Computed values

Sr2CaInN in No. 123 was studied in MACE-MPA-0 (machine-learned potential), where its lowest optical-branch frequency at the BZ center (negative for an imaginary mode) equals 55.53 cm⁻¹.
OsGa3 in No. 136 (at 3 GPa) was studied in DFT-r2SCAN, where its calculated electronic band gap equals 0.85 eV.
Within HSEsol, Hf2Ti2As in No. 164 is found to have a density of states within about 0.2 eV of the Fermi energy of 0.471 states/eV per atom.
Within DFT-PBEsol, Nb6IrAl in No. 200 (remark: without LO-TO splitting) is found to have a highest-frequency Γ mode without LO–TO splitting of 306 cm⁻¹.
Within DFT-PBEsol, bismuth orthovanadate in No. 5 is found to have a cell volume per atom of 14.9 Å^3/atom. When BiVO4 (Pbcn) is measured, the volume is 13.51 Å³/atom (diffraction).
MgMoCu2 in No. 123 was studied in BLYP, where its density of states within about 0.2 eV of the Fermi energy equals 0.481 states/eV per atom and its average Fermi velocity equals 5.462 10⁵ m/s.
Co2IrZn in No. 123 was studied in DFT-r2SCAN, where its density of states within about 0.2 eV of the Fermi energy equals 0.735 states/eV per atom, its average Fermi velocity equals 3.804 10⁵ m/s, its spin polarisation of the electronic states near the Fermi level equals -74.00 % and its maximum spin magnetic moment on a single atom equals 2.120 μ_B.
MoPt2Au2 in No. 164 was studied in EAM (force field), where its elastic constant C44 equals 25.36 GPa, its polycrystalline Poisson's ratio ν (Hill average) equals 0.418, its isotropic aggregate V_P equals 3.528 km s⁻¹, its transverse sound velocity v_t of the polycrystalline aggregate equals 1.327 km s⁻¹ and its Debye temperature from elastic wave velocities equals 177.9 K.
Within HSE03+SOC, ZnPtAs in No. 216 (on the lattice of MgPtAs) is found to have a lowest optical-branch frequency at the BZ center (negative for an imaginary mode) of 109.5 cm⁻¹.
MnHgSe2 in No. 166 was studied in MACE-MPA-0 (machine-learned potential), where its formation energy from the elements equals -0.37 eV per atom.
Within PET-OMat-S (machine-learned potential), TaWNb2C4 in No. 25 is found to have a lowest optical-branch frequency at the BZ center (negative for an imaginary mode) of 136.0 cm⁻¹.
L21 ZrPd2In was studied in HISS, where its cell volume per atom equals 17.7 Å^3/atom.